Calculated properties

orthorhombic MoO8Ta2 (Cmm2), +0.8% biaxial strain in the (100) plane; DFT-r2SCAN; unit-cell edge length a: 3.774 Å; b-axis lattice constant: 20.81 Å; c: 3.927 Å; density ρ: 6.308 g/cc; average distance from each atom to its closest neighbor: 1.873 Å; smallest first-neighbour distance of oxygen: 1.715 Å
rhombohedral HgS2Te3Zn4 (R3m), +1% biaxial strain in the (0001) plane; DFT-r2SCAN; ε_⊥ (normal to the (0001) plane): -0.637 %
orthorhombic CrTe5 (Cmmm); DFT-PBEsol; magnetization M: 0.58 μB per atom
orthorhombic Ni5Pd5Ta2 (Pmmm), -3% uniaxial strain along [010], other dimensions held; DFT-PBEsol; electronic DOS in a window of about ±0.4 eV centered on the Fermi energy: 0.750 states/eV per atom; E(ε) − E(0): 12.53 meV/atom; applied uniaxial stress (σ > 0 for tension): -10.22 GPa
hexagonal krypton (P6_3/mmc); DFT (LDA); theoretical electronic band gap: 6.81 eV [observed: Kr (solid, Fm-3m): band gap 11.7 eV (20 K, optical absorption)]
orthorhombic GeN (Pnnm); HSE03; atomic volume: 14.7 Å³/atom
rhombohedral As3Ga4InP2 (R3m); DFT-r2SCAN; E_f: -0.43 eV atom⁻¹
Cs2SnBrCl3I2 (Aem2); DFT-HSE06; theoretical electronic band gap: 2.19 eV
SrSb4 (P21/c); DFT-r2SCAN; bulk modulus B: 27 GPa
beta-ZrSi (Cmcm), +2.25% uniaxial strain along [100], other dimensions held; r²SCAN-L; electronic DOS in a window of about ±0.2 eV centered on the Fermi energy: 0.283 states/eV per atom; average Fermi velocity: 4.443 10⁵ m/s; E(ε) − E(0): 5.936 meV/atom; applied uniaxial stress (σ > 0 for tension): 4.884 GPa
tetragonal Ca2O4V (I-42d), spins alternating (001) planes; DFT-PBEsol; absorption edge at α = 10 μm⁻¹: 4.007 eV; power reflection coefficient at 589 nm: 12.17 %; index of refraction n for 589 nm light: 2.071; imaginary part of the refractive index at 589 nm: 0.024; index of refraction n for 193 nm light: 1.993; imaginary part of the refractive index at 193 nm: 1.068
lacunar spinel GaNb4S8; MACE-MPA-0 (machine-learned potential); atomic volume: 19.9 Å³/atom [observed: volume 19.14 Å³/atom (293 K, diffraction)]